First-principles data

formula; symmetry; system; method; remark; electron affinity χ [eV]; lab value
BiPTa2O4S4; Cm; sheet, 2 layers; PBE; doubtful; 3.95; -
thallium oxide (Tl2O); #166; 2D sheet, 4 ML; PBE+D3(BJ); -; 3.77; -
rutile TiO2(100) surface; -; thickness t = 13.9 Å; PBE; -; 5.37; TiO2 (rutile, P42/mnm): electron affinity 4 eV
rock-salt SnSe; Fm-3m; (001) surface, 9.0 Å film; r²SCAN; -; 3.74; SnSe (orthorhombic (GeS-type, Pnma)): electron affinity 4.03 eV ((100) face, photoemission plus optical absorption)
SnGeO4; P21/c; (010) surface, 4.7 Å film; PBEsol; -; 6.23; -
calcium tantalum oxide (CaTa2O6); #136; (100) face, thickness t = 4.9 Å; PBE; -; 4.31; -
LiNbO3-type TaLiO3(11-20) surface; -; thickness t = 10.3 Å; PBEsol; -; 3.43; -
cubic SrF2(111) surface; -; thickness t = 9.9 Å; HSE06@PBE; -; 1.10; -
TiSiC2; P3m1; (11-20) surface, 8.1 Å film; PBE; -; 3.33; -
vacancy-ordered double perovskite PtCs2Br6(110) surface; #225; thickness t = 3.8 Å; PBEsol; -; 4.42; -
ordered ZnSe0.5Te0.5(11-20) surface; #160; thickness t = 8.4 Å; PBE0@PBE; -; 3.20; -
hafnium sulfide (HfS2); -; 2D sheet; revPBE; -; 4.99; -
CrBr3; R-3; sheet, 2 layers; rev-vdW-DF2; -; 4.91; -
BVS4(100) surface; #82; thickness t = 5.0 Å; HSE06; -; 4.79; -
HfGeO4(100) surface; #65; thickness t = 13.1 Å; optB86b-vdW; -; 7.04; -
indium selenide (InSe); #160; 2D sheet, 1L; HSE06@PBE; -; 4.09; InSe (layered, R3m): electron affinity 4.45 eV (few layers)
hafnium oxide (HfO2); #29; (100) face, thickness t = 5.2 Å; r²SCAN; doubtful: a label or description may not fit the structure that was computed; 3.17; HfO2 (phase not stated): electron affinity 2.5 eV
ordered Sn0.25Ge0.75(11-20) surface; #160; 8.3 Å layer with hydrogen surface passivation; RPBE+D3; -; 3.57; -
SnSb2Se2Te2; #160; 2D sheet, 1L; LDA; doubtful; 4.51; -
scrutinyite-type SnO2(010) surface; -; thickness t = 11.7 Å; revPBE+D3(BJ); -; 6.11; SnO2 (rutile, P42/mnm): electron affinity 4.5 eV (approximate, from conduction band minimum versus vacuum)
β-NaFeO2-type MgSiN2(010) surface; -; thickness t = 6.5 Å; PBE; -; 2.78; -
ordered Cd0.5Zn0.5Se(11-20) surface; #156; thickness t = 4.1 Å; PBEsol; -; 3.59; -
sodium cadmium tin sulfide (Na2CdSnS4); #121; (001) face, thickness t = 16.4 Å; PBE; -; 5.46; -
indium gallium oxide (InGaO3); #148; (0001) face, thickness t = 14.3 Å; PBE+D3(BJ); -; 4.65; -
BiSbSeTe2; #12; 2D sheet, 1L; LDA; -; 4.69; -
platinum sulfide (PtS2); #164; 2D sheet, 4 ML; PBE+D3(BJ); -; 4.93; -
gallium selenide (GaSe); -; 2D sheet; LDA; -; 3.95; -
ZrSSe; -; sheet; LDA; doubtful; 5.37; -
ordered Si0.5Ge0.5(001) surface; #15; 5.6 Å layer with hydrogen surface passivation; PBEsol; -; 3.21; -
wurtzite InSb(11-20) surface; -; thickness t = 6.9 Å; PBE; -; 4.10; InSb (F-43m): electron affinity 4.59 eV
monoclinic WNiO4(001) surface; -; thickness t = 4.9 Å; PBEsol; -; 6.03; -
CdGeI6; P312; sheet, 2 layers; PBE+D3(BJ); -; 5.87; -